## CaAl4O7 [Pmn21]
HSE results
optical dielectric constant: 2.54
index of refraction: 1.59
birefringence: 0.017
sub-gap reflectivity R: 0.053
electronic contribution to the polarizability: 12.9 Å³ per formula unit
experimental value: CaAl4O7 (C2/c): refractive index 1.64 (single crystal, approximate, 0.4% Nd); CaAl4O7 (monoclinic, C2/c): size of the birefringence 0.035 (single crystal, at 589 nm)

## GaSe [P-6m2]
HSE results
optical dielectric constant: 6.66
index of refraction: 2.58
birefringence: 0.339
sub-gap reflectivity R: 0.195
electronic contribution to the polarizability: 7.65 Å³ per formula unit
experimental value: electronic permittivity 6.73 (ε, in the basal plane, infrared reflectivity), refractive index 2.993 (at 630 nm, in the basal plane, quoted from Abdullaev 1975), size of the birefringence 0.34 (hexagonal, P-6m2, approximate)

## BaCaMgSb2 [Cmc21]
HSE results
optical dielectric constant: 8.93
index of refraction: 2.99
birefringence: 0.040
sub-gap reflectivity R: 0.249
electronic contribution to the polarizability: 28.6 Å³ per formula unit

## pyrochlore Ca2Sb2O7
HSE results
optical dielectric constant: 3.62
index of refraction: 1.90
birefringence: 0.000
sub-gap reflectivity R: 0.097
electronic contribution to the polarizability: 15.4 Å³ per formula unit